First-principles data

Q: What does r2SCAN give for La2Fe2MnRhSi4 in C222 (remark: doubtful: the cell isn't fully relaxed)?
A: The volume per atom is 18 Å³/atom.

Task: estimate the r2SCAN result for Zr₃Ti₃Ge₂Si in P6̄2m.
Answer: volume per atom 18 Å³/atom

Task: estimate the HSEsol+SOC result for CaAg₃Si₂ in Cmmm.
Answer: volume per atom 18 Å³/atom

In experiments on TiNiSi (Pnma), the volume is 13.19 Å³/atom (diffraction).
Task: estimate the PET-OMAD-S (machine-learned potential) result for orthorhombic TiNiSi in Pnma.
Answer: volume per atom 13 Å³/atom